Calculated properties

r2SCAN+rVV10 predicts that tetragonal Cs2NbSCl5 in #107 has an electron DOS mass m_de of 3.1 m₀, an effective density of states for electrons at T = 300 K of 1.4e+20 cm^-3, a ΔE to next CB of 0.59 eV, a hole effective mass m_p* of 2.6 m₀, an effective hole mass for density of states calculations of 5.6 m₀ and an effective density of states for holes at T = 300 K of 3.4e+20 cm^-3. r2SCAN predicts that DyTm5N6 in C2/m has a ΔH_f of -2.11 eV atom⁻¹. r2SCAN gives monoclinic KPO3NH3 in #14 an elastic stiffness constant C46 of 1.0 GPa. r2SCAN predicts that trigonal Rb3YbV2O8 in #164 has a saturation magnetization of 0.048 T. r2SCAN+rVV10 predicts that antimony-121 Mössbauer spectra of tetragonal Sr2Ag4GeSb3 in #115 has an average Mössbauer isomer shift (IS) referenced to InSb of 0.76 mm/s. r2SCAN gives tetragonal Ti5RhGa2 in #139 a product of resistivity and electron mean free path along the least favourable axis of 23.8 ×10⁻¹⁶ Ω m². r2SCAN+rVV10 gives monoclinic Rb2NaAcCl6 in #14 a ΔH_f of -2.49 eV atom⁻¹. r2SCAN+U gives elpasolite-type (NH4)2NaFeF6 a largest spin magnetic moment in an atom-centered sphere of 4.07 Bohr magnetons. r2SCAN predicts that tetragonal CeCuAl3 in #107 has a magnetic moment of 0.00 μ_B/atom. r2SCAN gives La3Pt2AuIn3 in P-62m a La 5d electron count per atom (filled states) of 2.1, an E_F-referenced center of mass of the occupied La 5d partial DOS of -2.47 eV, a La 4f electron count per atom (filled states) of 0.2, an E_F-referenced center of mass of the occupied La 4f partial DOS of -1.81 eV, a Pt 5d electron count per atom (filled states) of 8.9 and an E_F-referenced center of mass of the occupied Pt 5d partial DOS of -3.21 eV. r2SCAN gives orthorhombic Mg6Ga5Ge in #65 a reflectance dip wavelength of 520 nm and a dip reflectance of 65 %. r2SCAN predicts that tetragonal Mg2Rh5AlSi2 in #127 has a mean atoms-in-molecules (AIM) basin volume for Mg of 5.7 Å³, a mean atoms-in-molecules (AIM) basin volume for Rh of 21.4 Å³, a mean atoms-in-molecules (AIM) basin volume for Al of 6.8 Å³ and a mean atoms-in-molecules (AIM) basin volume for Si of 9.9 Å³. r2SCAN predicts that tetragonal Ti5Ge2Bi in #140 has a Bi 6s electron count per atom (filled states) of 1.6, an E_F-referenced center of mass of the occupied Bi 6s partial DOS of -11.95 eV, a Bi 6p electron count per atom (filled states) of 3.7 and an E_F-referenced center of mass of the occupied Bi 6p partial DOS of -3.61 eV. r2SCAN gives monoclinic Zr6NbRh2 in #12 a B_0 of 119 GPa. r2SCAN gives orthorhombic CaLa2Co2 in #65 a principal EFG component V_zz at the Ca site of 0.59 ×10²¹ V/m², a Ca quadrupolar asymmetry parameter η_Q of 0.55, a magnitude of e²qQ/h at the Ca site of 0.578 MHz, a position of the highest-frequency peak in the calcium NQR spectrum of 0.120 MHz, a principal EFG component V_zz at the La site of -2.91 ×10²¹ V/m² and a La quadrupolar asymmetry parameter η_Q of 0.23. r2SCAN+rVV10 gives tetragonal Rb2Ca2AsP in #99 an electron DOS mass m_de of 0.28 m₀, an effective density of states for electrons at T = 300 K of 3.8e+18 cm^-3, a ΔE to next CB of 0.60 eV, a hole effective mass m_p* of 2.8 m₀, an effective hole mass for density of states calculations of 3.6 m₀ and an effective density of states for holes at T = 300 K of 1.7e+20 cm^-3. r2SCAN+U gives rhombohedral Ca2MnNpO6 in #148 a cell volume per atom of 13.2 Å^3/atom. r2SCAN gives rhombohedral Mg2Pd4SnBi in #166 a Bi 6s electron count per atom (filled states) of 1.8, an E_F-referenced center of mass of the occupied Bi 6s partial DOS of -11.35 eV, a Bi 6p electron count per atom (filled states) of 3.7 and an E_F-referenced center of mass of the occupied Bi 6p partial DOS of -3.85 eV. r2SCAN+rVV10 gives monoclinic Rb3Nb2AsSe11 in #9 an electron DOS mass m_de of 2.9 m₀, an effective density of states for electrons at T = 300 K of 1.2e+20 cm^-3, a ΔE to next CB of 0.00 eV, a hole effective mass m_p* of 5.6 m₀, an effective hole mass for density of states calculations of 8.1 m₀ and an effective density of states for holes at T = 300 K of 5.8e+20 cm^-3. r2SCAN predicts that Sc4PdGe3 in Pmm2 has an elastic stiffness constant C44 of 40.5 GPa, an elastic stiffness constant C55 of 41.0 GPa and an elastic stiffness constant C66 of 85.0 GPa. HSE06 predicts that vacancy-ordered double perovskite Cs2SnCl6 has a computed minimum direct band gap of 3.94 eV, a computed E_gap with SO coupling of 3.92 eV and a computed lowest direct bandgap including spin-orbit interaction of 3.92 eV. When it is measured, the optical gap is 4.89 eV (powder, diffuse reflectance) and the band gap is 3.9 eV (vacancy-ordered double perovskite). r2SCAN gives NiIn4 in Im-3m a mean atoms-in-molecules (AIM) basin volume for Ni of 14.8 Å³ and a mean atoms-in-molecules (AIM) basin volume for In of 24.8 Å³. r2SCAN+U predicts that monoclinic Fe4GeO8 in #12 has an E above hull of 58 meV/atom and a ρ_calc of 4.75 g/cm3. r2SCAN predicts that trigonal LiNpCu2P2 in #164 has a principal EFG component V_zz at the Li site of 0.00 ×10²¹ V/m², a principal EFG component V_zz at the Cu site of 3.01 ×10²¹ V/m², a Cu quadrupolar asymmetry parameter η_Q of 0.00, a magnitude of e²qQ/h at the Cu site of 16.0 MHz, a position of the highest-frequency peak in the copper NQR spectrum of 8.01 MHz and a principal EFG component V_zz at the P site of 0.18 ×10²¹ V/m².